DFT results

We ran HSE06 on Li10Ga2SeS7 (Pm) (far configuration) and found that its computed largest gap near EF is 3.795 eV, its computed gap between the highest occupied and lowest unoccupied levels is 3.795 eV and its binding energy Eb of the defect pair (negative for attraction) is -0.009 eV.
We ran HSE06 on the PtCu8 (001) surface (I4/mmm) (5.4 Å slab) (remark: doubtful) and found that its electron work function is 4.52 eV.
When a Ga_Cr center in BaCrP2O7 (P-1) (sublattice concentration 1/4) is calculated with r²SCAN (remark: doubtful: two programs disagree under PBEsol), the net spin magnetisation per cell is 13 Bohr magnetons.
We ran r2SCAN+rVV10 on the Ni2SeTe2 (001) surface (P-1) (14.9 Å slab) and found that its mean density of states in a window of roughly ±0.2 eV centred on EF is 0.657 states/eV per atom.
When a Ta_Nb center (8-fold site) in Nb5Se2 (I4/mmm) (sublattice concentration 1/25) is calculated with GFN1-xTB (tight binding) (remark: doubtful: it relaxed to a cell whose proportions differ from the given one's by over 8%), the mean density of states in a window of roughly ±0.4 eV centred on EF is 1.673 states/eV per atom.
We ran HSE06 on a neutral Ca_Mg center (12-fold site) in CaMg6Cu6 (P6/mmm) (39-atom simulation cell) and found that its mean density of states in a window of roughly ±0.4 eV centred on EF is 0.355 states/eV per atom.
We ran PBEsol+D3 on the (11-20) surface of Na5HCl4 (R-3m) (7.8 Å film) and found that its E_vac − E_VBM is 4.64 eV.
We ran PBEsol on an Au_Pt center (site 3 of 3) in Pt3SnSeS7 (Cm) (16.7% Au substitution) (remark: doubtful) and found that its net spin magnetisation per cell is 0.479 Bohr magnetons and its largest on-site spin moment is 0.100 Bohr magnetons.
We ran SevenNet-l3i5 (machine-learned potential) on NdIrInAlGa3 (Fmmm) (remark: not the ground state) and found that its Voigt–Reuss–Hill shear modulus is 30.45 GPa, its VRH Young's modulus is 81.89 GPa, its max. Γ phonon freq. (computed cell) is 290.2 1/cm, its energy relative to the composition-weighted average of NdIrInGa4 and NdIrInAl4 in their P4/mmm forms is -2.542 meV atom⁻¹, its Poisson's ratio (Hill) is 0.345 and its longitudinal sound velocity vl (polycrystalline) is 3.974 km/s.
When a (110) thin film of CsSnS3 (~7 Å thick, outermost S replaced by Te) is calculated with WC, the E_vac − E_VBM is 4.95 eV.
We ran r2SCAN+SOC on a Ta_La center in T′-phase lanthanum copper oxide (sublattice concentration 1/10) and found that its mean density of states in a window of roughly ±0.4 eV centred on EF is 0.092 states/eV per atom.
When a neutral V_Y center (20-fold site) in Y3Ir7B2 (C2/m) (36-atom simulation cell) is calculated with r²SCAN, the avg. 1NN radial relaxation around the defect (+ outward, − inward) is -0.037 Å and the maximum atomic displacement in the host lattice is 0.447 Å.
When a Li_Au center in La6Ir2CoAu (R3) (sublattice concentration 1/4) is calculated with PBEsol, the ΔE_sub is 1.64 eV.
When L12 Ni3Sn (Pm-3m) is calculated with r²SCAN, the cell parameter a is 3.691 Å. Experimentally, it has a = 3.734 Å (single crystal, single-crystal X-ray diffraction).
We ran HSE06 on a neutral H_i center in Li4NpO5 (I4/m) (pure-element reservoirs, 30-atom supercell) (remark: doubtful: it includes the strain energy of another functional's geometry) and found that its formation enthalpy is 0.07 eV.
We ran vdW-DF2 on a Te_Al center in chalcopyrite copper aluminium diselenide (sublattice concentration 1/8) (remark: doubtful) and found that its net spin magnetisation per cell is 0.332 Bohr magnetons and its largest on-site spin moment is 0.064 Bohr magnetons.